First-principles data

CsCl-type AgLa [Pm-3m], -1% biaxial strain in the (001) plane by PBE (remark: without LO-TO splitting) → highest-frequency Γ mode without LO–TO splitting 96 cm-1
Mg4PBr5 [P-62m] by PET-OMAD-S (machine-learned potential) → incompressibility 30 GPa
TlAlSb2 [P-4m2] by PBEsol → Voigt–Reuss–Hill shear modulus 19.95 GPa, Hill Young's modulus EH 51.94 GPa, elastic stiffness c11 73.75 GPa, elastic stiffness c12 24.59 GPa, elastic stiffness c13 34.14 GPa, elastic stiffness c33 60.16 GPa
TiSnS4 [P-3m1] by vdW-DF → elastic stiffness c33 21.59 GPa, elastic stiffness c44 6.32 GPa
SnCdO2 [P4mm], in the unit cell of SnMgO2 by PBE+D3(BJ) → mean distance to the closest neighbouring atom 2.195 Å, ⟨dNN⟩ (Cd site, 4-fold coordination) 2.244 Å
WPbS2Se2 [P3m1] by r2SCAN+rVV10 → computed band-gap energy 0.00 eV
GeSi3 [P-4m2] by PBEsol (remark: without LO-TO splitting) → highest-frequency Γ mode without LO–TO splitting 488 cm-1 [measured: Si0.75Ge0.25 (diamond-type random alloy, Fd-3m): highest zone-centre phonon = 502 cm⁻¹ (film, 300 K, Raman scattering)]
CaZn2P2 [P-3m1], (0001) in-plane biaxial strain of +1% by PBEsol → strain perpendicular to the (0001) plane -0.564 %